Computed values

We ran DFT-LDA on Fe3Pt4Al (Pmmm) and found that its net magnetic moment is 1.2 μB per atom. We ran GGA-PBEsol on Ru8Si (I4/mmm) and found that its elastic constant C33 is 496.3 GPa, its elastic constant C44 is 178.5 GPa, its Poisson's ratio (Hill average) is 0.292, its longitudinal speed of sound in a polycrystal is 6.640 km/s, its transverse speed of sound in a polycrystal is 3.596 km/s and its elastic Debye temperature is 504.1 K. When MnPt4Fe5 (P4/m) is calculated with GGA-PBEsol (remark: doubtful), the density of states within about 0.2 eV of the Fermi level is 0.722 states/eV per atom and the largest spin moment on one atom is 3.267 μB. We ran r²SCAN on MoCoPt2 (Pmm2) (spins up-up-down-down) and found that its density of states within about 0.4 eV of the Fermi level is 0.639 states/eV per atom and its largest spin moment on one atom is 2.181 μB. As measured, GeO2 (P42/mnm) has a volume of 9.26 Å³/atom (diffraction). We ran GGA-PBEsol on GeO2 (P21/c) and found that its volume is 18 Å³ per atom. We ran PBEsol+D3(BJ) on C20H17N3O3 (P1) (under 2 GPa pressure) and found that its calculated smallest direct gap is 2.792 eV. When CdS (P63mc) is measured, the longitudinal speed of sound is 4.5 km/s (300 K), the transverse speed of sound is 1.79 km/s and the Debye temperature is 210 K (300 K). When CdS (hexagonal, P63mc) is measured, the Poisson's ratio is 0.38 (293 K, polycrystal average from single-crystal data). We ran DFT-LDA on zinc-blende CdS (F-43m) and found that its elastic constant C44 is 27.19 GPa, its Poisson's ratio (Hill average) is 0.380, its longitudinal speed of sound in a polycrystal is 4.314 km/s, its transverse speed of sound in a polycrystal is 1.898 km/s and its elastic Debye temperature is 221.6 K. We ran RPA@r2SCAN on Ta2CoAg (Pmm2) (remark: doubtful: it includes the strain energy of another functional's geometry) and found that its formation energy is 0.3 eV per atom. When Fe2AlGe (P4/mmm) (ordered, space group P4/mmm, 67% unlike pairs) is calculated with r²SCAN, the net magnetic moment is 0.1 μB per atom. We ran HSE on Co5Ni (Cmmm) and found that its density of states within about 0.2 eV of the Fermi level is 0.333 states/eV per atom, its spin polarisation near the Fermi level is -45.79 % and its largest spin moment on one atom is 2.064 μB. We ran CHGNet 0.3.0 (machine-learned potential) on W4BC (P2/c) (+0.75% biaxial strain parallel to (100)) and found that its volume is 13 Å³ per atom. When Cd8Se3Te5 (P3m1) is calculated with r²SCAN, the formation energy is -0.6 eV per atom.